First-principles data

HfTiMn3Si (R3m) by DFT (r2SCAN) -> formation energy -0.38 eV/atom
layered LiCrO2 (R-3m, no. 166) by r2SCAN+U -> density 4.33 g/cm³, energy above competing phases -139 meV/atom
Mn3F8 (P-1, no. 2) by r2SCAN+U -> bulk modulus 36 GPa
SiO2 (I-42d) by hybrid DFT (HSE06) -> calculated least direct gap 7.71 eV; vs lab value: SiO2 (P42/mnm): optical gap = 8.75 eV (single crystal, 290 K, optical absorption threshold)
Cu2ZnMn(AsO4)2 (P1, no. 1) by r2SCAN+U -> shear modulus 12 GPa, Young's modulus 34 GPa
GeTeS4 (P-1) by r2SCAN+rVV10 -> volume 27.3 Å³/atom
Rb2PaCl6 (Fm-3m, no. 225) by HSEsol -> calculated least direct gap 3.27 eV, calculated band gap with spin-orbit coupling 3.08 eV, density 3.56 g/cm³, energy above competing phases 17 meV/atom
MgNi2H3 (Cmce, no. 64) by r2SCANh -> density 5.34 g/cm³, energy above competing phases -29 meV/atom
BaZn3O4 (Pnma, no. 62) by DFT (r2SCAN) -> volume 14.1 Å³/atom
FeScMoO4 (Imma, no. 74) by r2SCAN+U -> density 5.09 g/cm³
CaCu2ZnO4 (P42/mmc) by DFT (r2SCAN) -> volume 10.9 Å³/atom
Na3Ni7Al6O24 (Amm2, no. 38) by DFT (r2SCAN) (remark: the magnetic order is undecided) -> largest atomic moment 1.93 μB, magnetisation 0.08 T, lead of parallel spins over the best other order 0.0 meV per magnetic atom
Sm2ScCoNiSi3 (Cmc21, no. 36) by DFT (r2SCAN) -> shear modulus 49.8 GPa, Young's modulus 129 GPa
SiP2N4S (P21/c) by r2SCAN+rVV10 -> net magnetic moment 0.00 μB/atom
Mn4GaAlC2 (P-6m2) by DFT (r2SCAN) -> largest atomic moment 2.40 μB, magnetisation 0.00 T, size of the spin polarisation at Fermi level 0.00 %, lead of parallel spins over the best other order -26 meV per magnetic atom
CuCd4O5 (C2/m, no. 12) by r2SCAN+U -> calculated band gap 0.32 eV